P2Se5 (P21/c, monoclinic) by OFR2 => volume 26.4 Å³ per atom; vs experiment: volume 26.97 Å³/atom (295 K, diffraction)
BeAlSiO4(OH) (P21/c) by RPBE => compression modulus 136 GPa; vs experiment: bulk modulus 159 GPa (euclase, single crystal, isothermal, pressure derivative assumed 4, static compression)